chalcopyrite BeSiAs2 in I-42d by DFT (r2SCAN) => magnetic moment 0.00 μB/atom
MgZrN2 in I41/amd by DFT (r2SCAN) => electronic permittivity by r2SCAN 8.04
ordered AgAlTe0.5Se1.5 in C2, no. 5 by a fit to the RPA's screening (on r2SCAN's bands) => inverse range of the screening 1.20 Å⁻¹
AlCsSe2 in C2/c, no. 15 by r2SCAN+rVV10 => volume 31.4 Å³/atom
Br3HgRb in C2/c, no. 15 by r2SCAN+rVV10 => density 5.03 g/cm³, energy above competing phases 30 meV/atom, cohesive energy 2.33 eV/atom
CeMg2Si2-type As2BaPd2 by DFT (r2SCAN) => density 7.45 g/cm³, energy above competing phases -13 meV/atom, cohesive energy 4.05 eV/atom, states at Fermi level 0.25 per eV per atom
Na2Ti3O7 in P21/m by hybrid DFT (HSE06) => calculated band gap 4.81 eV [expt.: optical gap = 3.7 eV (pristine, undoped, UV-vis diffuse reflectance)]
CaTi(BO3)2 in R-3 by r2SCAN+U, scaled to measurement => energy of Mn²⁺'s emission from r2SCAN+U 2.22 eV
Ga4GeSb2Te in I-42m, no. 121 by hybrid DFT (HSE06) => volume 27.8 Å³/atom
B2FeMo2 in P4/mbm, no. 127, (201) face by DFT (r2SCAN) (remark: on (201), nearest to Mo) => barrier to splitting adsorbed H2O in r2SCAN 0.77 eV, transition-state energy for splitting H2O in r2SCAN -0.073 eV
monoclinic BiO3Sr, (11-3) face by r2SCAN+rVV10 => surface energy 0.88 J/m2
ordered Cs0.25K0.75 in P63/mmc, no. 194, (10-12) face by r2SCAN+rVV10 => work function 2.21 eV
BaCuSiTe3 in Pc, neutral Te vacancy by r2SCAN+rVV10 => change of the net moment by a vacancy 0.00 μB
In4Te3 in Pnnm, no. 58 by hybrid DFT (HSE06) => calculated band gap 0.48 eV [expt.: band gap = 0.48 eV]
Gd3NSe3 in Pnma, no. 62 by DFT (r2SCAN) (remark: the magnetic order is undecided) => largest atomic moment 6.89 μB, magnetisation 0.49 T, lead of parallel spins over the best other order -3 meV per magnetic atom
Rb2NaMoCl6 in Fm-3m by r2SCAN+U+rVV10 => volume 26.9 Å³/atom
Y3Te2 in R-3m by DFT (r2SCAN) => volume 31.1 Å³/atom
LaPdCuSi2 in I-4m2 by DFT (r2SCAN) => magnetic moment 0.00 μB/atom
DyWB4 in Pbam by r2SCAN+rVV10 => volume 10.5 Å³/atom
AuSc2 in Pnma, no. 62, (013) face by DFT (r2SCAN) => work function 3.62 eV
Ca7Sn3O2 in Cmmm, temperature: 1200 by PET-MAD, by classical dynamics => mean linear thermal expansion from 300 K to 1200 K in dynamics under a universal potential 20.6 10⁻⁶/K
CdZnSe2 in P-4m2 by DFT (r2SCAN) => shear modulus 21 GPa, Young's modulus 56 GPa
Mn2Sc in Cmcm, no. 63, (001) face by DFT (r2SCAN) => surface energy 1.87 J/m2
MgO4Te in P2/c, no. 13 by hybrid DFT (HSE06) => volume 11.0 Å³/atom